Calculations on NaICl2 (P63/mmc) with r²SCAN yield a low-frequency dielectric constant of 7.2.
Calculations on CTe (P2$_1$3, #198) with rev-vdW-DF2 (remark: doubtful) yield an average DOS within approximately ±0.2 eV of the Fermi level of 0.350 states/eV per atom.
Calculations on LiCuInAlTe$_3$S (P1, #1) with HSE yield an average distance between S and its 4 nearest neighbours of 2.397 angstrom.
Calculations on Y$_3$HfN$_4$ (Cmmm, #65) with GGA-PBEsol yield a θ$_D$^el of 602.8 K.
With HSE, we obtain for Li$_3$LaAs$_2$ (P$\bar{3}$m1, #164) (remark: without LO-TO splitting) a highest Γ-point phonon frequency of 413 cm^-1.
With MACE-MPA-0 (machine-learned potential), we obtain for BaSrAl4O8 (P-31m) an average volume per atom of 14.1 Å3/atom.
Calculations on SrSnN2 (#122) (in the CaSnN2 lattice) with GGA-PBEsol yield a lowest zone-center optical phonon frequency (negative if imaginary) of 129.9 cm^-1.
With GGA-PBEsol, we obtain for GaAl$_3$P$_3$Sb (Cm, #8) (-3% axial strain along [010] at fixed cross-section) (remark: without LO-TO splitting) a highest Γ-point phonon frequency of 434 cm^-1.
Calculations on MgCN2 (R-3m) (+2% uniaxial strain along [0001]) with GGA-PBEsol (remark: doubtful) yield an average κ$_L$ at 300 K of 24.27 W/m·K, a lattice contribution to the c-axis thermal conductivity at 300 K of 29.40 W/m·K and an orientation-averaged phonon thermal conductivity at 300 K for isotopically pure material of 25.13 W/m·K.
With r²SCAN, we obtain for SnGe$_3$Si$_2$N$_8$ (R$\bar{3}$m, #166) a calculated band gap of 1.82 eV.
With r²SCAN+D3(BJ)-ATM, we obtain for CaSe$_2$ (C2/c, #15) an average volume per atom of 25.4 Å3/atom.
Calculations on Cd$_4$Se$_3$Te (P3m1, #156) with r²SCAN yield a calculated lowest direct band-gap energy E$_{dir}$ of 0.562 eV.
Calculations on WTaSi$_2$C$_4$ (P3m1, #156) with SevenNet-0 (machine-learned potential) (remark: without LO-TO splitting) yield a highest Γ-point phonon frequency of 759 cm^-1.
Calculations on CoPtFe (Imm2) with DFT-LDA (remark: doubtful: it includes the strain energy of another functional's geometry) yield a heat of formation of -0.03 eV per atom.
With HSE, we obtain for Cu$_2$Ga$_2$STe$_3$ (C2, #5) (biaxial ε$_∥$ = -1%, (001) plane) (remark: without LO-TO splitting) a highest Γ-point phonon frequency of 319 cm^-1.
With HSE, we obtain for Ag$_2$GaSn (P4/mmm, #123) an average DOS within approximately ±0.2 eV of the Fermi level of 0.266 states/eV per atom and an average Fermi velocity of 13.30 10⁵ m/s.
With GGA-PBEsol, we obtain for Pb2CrO4 (I4/mmm) (on the lattice of Ba2CrO4) an average DOS within approximately ±0.2 eV of the Fermi level of 0.426 states/eV per atom, a spin polarization near E$_F$ of 100 % and a largest local magnetic moment (spin contribution) of 1.758 μB.
With LAK, we obtain for InNiBi (F$\bar{4}$3m, #216) an average DOS within approximately ±0.4 eV of the Fermi level of 0.431 states/eV per atom.
With AM05, we obtain for GeSi$_5$C$_2$ (Pmm2, #25) an average DOS within approximately ±0.2 eV of the Fermi level of 0.138 states/eV per atom.
With AM05, we obtain for IrPd$_2$NiGe$_2$ (P$\bar{4}$m2, #115) (remark: doubtful: it includes the strain energy of another functional's geometry) a heat of formation of -0.42 eV per atom.
With GGA-PBEsol, we obtain for Ca2AuMg (P4/mmm) an average volume per atom of 25.4 Å3/atom.
With HSE, we obtain for NbW (Cmmm) a calculated band gap of 0.00 eV.
Calculations on ScGa$_2$AlN$_4$ (P2/m, #10) with r²SCAN yield a modulus of rigidity (Hill average) of 145.9 GPa, a VRH Young's modulus of 363.6 GPa, a Poisson's ratio ν$_H$ in the Hill approximation of 0.246, a polycrystalline longitudinal elastic wave velocity v$_l$ of 8.692 km s⁻¹ and a polycrystalline transverse sound velocity of 5.044 km s⁻¹.
Calculations on ZrNiSi (P$\bar{6}$2m, #189) with optB86b-vdW yield a heat of formation of -0.85 eV per atom.
With r²SCAN, we obtain for Co$_3$ZnAl$_2$ (P4/mmm, #123) an average volume per atom of 11.3 Å3/atom.
Calculations on In$_2$O$_3$ (R$\bar{3}$, #148) (sheared by +2.25% between the [11$\bar{2}$0] and [1$\bar{1}$00] axes) with DD-r²SCANH yield a calculated band gap of 3.69 eV. In the lab, unstrained In2O3 (cubic bixbyite, Ia-3) shows a band gap of 2.9 eV.
Calculations on SrCdSn$_2$P$_4$ (I$\bar{4}$, #82) with PET-OMat-S (machine-learned potential) yield a B$_0$ of 42 GPa.
Calculations on CrSe (P6$_3$/mmc, #194) with HSE yield an average volume per atom of 19.3 Å3/atom. Experimentally, it has a volume of 17.69 Å³/atom (diffraction).
With r²SCAN+rVV10, we obtain for Li2Ni3Si (R-3m) a heat of formation of -0.27 eV per atom.
With MACE-MPA-0 (machine-learned potential), we obtain for Cd$_3$HgSb$_4$P$_4$ (R3m, #160) an elastic stiffness constant C$_{11}$ of 48.96 GPa, an elastic stiffness constant C$_{12}$ of 21.75 GPa, an elastic stiffness constant C$_{13}$ of 11.02 GPa, an elastic stiffness constant C$_{33}$ of 18.78 GPa, an elastic stiffness constant C$_{44}$ of 0.45 GPa and a highest Γ-point phonon frequency of the simulation cell of 240.7 cm^-1.
With r²SCAN+rVV10, we obtain for Fe$_5$Ga (Cmmm, #65) ((001) plane strained biaxially by +1.6%, remaining dimensions unchanged) an average DOS within approximately ±0.2 eV of the Fermi level of 0.501 states/eV per atom, a spin polarization near E$_F$ of -33.27 % and a largest local magnetic moment (spin contribution) of 2.868 μB.
With MACE-MPA-0 (machine-learned potential), we obtain for Zn2Ge2PAs3 (C2) a modulus of rigidity (Hill average) of 29.51 GPa, a VRH Young's modulus of 77.21 GPa, a Poisson's ratio ν$_H$ in the Hill approximation of 0.308, a polycrystalline longitudinal elastic wave velocity v$_l$ of 4.674 km s⁻¹, a polycrystalline transverse sound velocity of 2.460 km s⁻¹ and a θ$_D$^el of 289.5 K.